Crystal	Space group	System	Functional	Remark	Result	expt.
In3PAsSb	C2221	-	AM05	-	volume per atom 29.4 Å^3/atom	-
TiGe	P-6m2	-	HSE06	-	calculated VBM–CBM gap 0.00 eV	-
LuTlSSe	P-6m2	-	SevenNet-l3i5 (machine-learned potential)	-	lowest zone-center optical phonon frequency (negative if imaginary) 26.48 1/cm	-
WPd2	Immm	biaxially strained by +3% in the (001) plane	PET-MAD-S 1.6 (machine-learned potential)	-	volume per atom 15.5 Å^3/atom	-
BaLaS2F	P4/nmm	biaxially strained by +1% in the (100) plane	PBEsol	-	volume per atom 25.4 Å^3/atom	-
HfScAu8Zn2	P-1	-	LDA	-	density of states within about 0.4 eV of the Fermi energy 0.349 states/eV per atom	-
Co2GaGe2	P-3m1	-	PBEsol	-	electron-phonon resistivity at 300 K 11.6 uOhm cm	-
InGaNSb	Pmn21	-	PET-OMat-S (machine-learned potential)	-	formation energy from the elements 0.07 eV/atom	-
Pb2HfTiO6	R3	-	B3LYP	-	calculated VBM–CBM gap 3.82 eV	-
LaGaAl	C2/m	-	r²SCAN	-	density of states within about 0.2 eV of the Fermi energy 0.421 states/eV per atom; direction-averaged Drude plasma frequency 2.754 eV; (ρλ)_avg over directions 27.45 10⁻¹⁶ Ω m²	-
Rb2AcYTe4	P2/m	-	PBEsol	-	lowest zone-center optical phonon frequency (negative if imaginary) 41.37 1/cm; direction-averaged optical dielectric constant 6.294; mean long-wavelength refractive index 2.509	-
AuRhO2	P63/mmc	-	SevenNet-l3i5 (machine-learned potential)	-	formation energy from the elements -0.45 eV/atom	-
HfCuSi2	P4/nmm	biaxially strained by +1.2% in the (001) plane	HSE06	-	volume per atom 15.4 Å^3/atom	-
YNi2Ge2	Fmmm	-	PBEsol	-	volume per atom 15.6 Å^3/atom	-
Sn5SSe3Te	R3m	-	r²SCAN	-	lowest zone-center optical phonon frequency (negative if imaginary) 30.30 1/cm	-
Cd2Zn5Se7	R3m	-	Stillinger-Weber (force field)	-	volume per atom 24.1 Å^3/atom	-
MgCdSi2SbP3	P1	-	HISS+SOC	-	calculated VBM–CBM gap 1.86 eV	-
Ba2CN2Br2	C2/m	biaxially strained by -0.5% in the (001) plane	r2SCAN+D4	-	strain energy per atom 0.183 meV atom⁻¹; average in-plane normal stress (+ tensile, − compressive) -0.222 GPa	-
YZr2N3	I4/mmm	biaxially strained by +0.5% in the (001) plane	SevenNet-0 (machine-learned potential)	-	volume per atom 13.1 Å^3/atom	-
Bi2TlO4F	C2/m	at the lattice parameters of Bi2InO4F	PBEsol	without LO-TO splitting	highest optical phonon frequency at Γ 489 1/cm	-
Ti2V2CN3	Imm2	-	PET-OMat-S (machine-learned potential)	without LO-TO splitting	highest optical phonon frequency at Γ 682 1/cm	-
AlHfZn4	P6/mmm	-	r²SCAN	-	(ρλ)_c 10.80 10⁻¹⁶ Ω m²	-
HfZrSe2Te2	C2/m	-2.4% biaxial (100) strain at constant perpendicular cell length	MS-PBEl	-	density of states within about 0.2 eV of the Fermi energy 0.174 states/eV per atom	-
SrPtO3	P63mc	-	r²SCAN	-	formation energy from the elements -1.66 eV/atom	-
GaSnO3	P-31m	-	LDA	doubtful: it includes the strain energy of another functional's geometry	formation energy from the elements -1.85 eV/atom	-
MgHg3S3Se	R3m	-	PBEsol	doubtful	c-axis lattice thermal conductivity at 300 K 0.514 W/(m K)	-
ilmenite NaNbO3	-	biaxially strained by -2% in the (0001) plane	vdW-DF2	-	volume per atom 13.1 Å^3/atom	unstrained NaNbO3 (R-3): volume = 12.83 Å³/atom (diffraction)
Zr2W3N5	P-6m2	at the lattice parameters of Ti2W3N5	r²SCAN	-	mean nearest-neighbor separation 2.129 angstrom; average Zr-site bond length (6 nearest neighbors) 2.266 angstrom	-
Ba4ZnAu	P4/mmm	-	r2SCAN+D4+SOC	-	formation energy from the elements -0.25 eV/atom	-
ScPd2Ga2	P-3m1	-	PET-OMAD-S (machine-learned potential)	-	lowest zone-center optical phonon frequency (negative if imaginary) 103.7 1/cm	-
BeZn4S4Te	R3m	[11-20] axis strained uniaxially by -3.6%	HSE06	-	volume per atom 20.1 Å^3/atom	-
C15 TiCo2	-	biaxially strained by +1% in the (110) plane	MEAM (force field)	without LO-TO splitting	highest optical phonon frequency at Γ 388 1/cm	-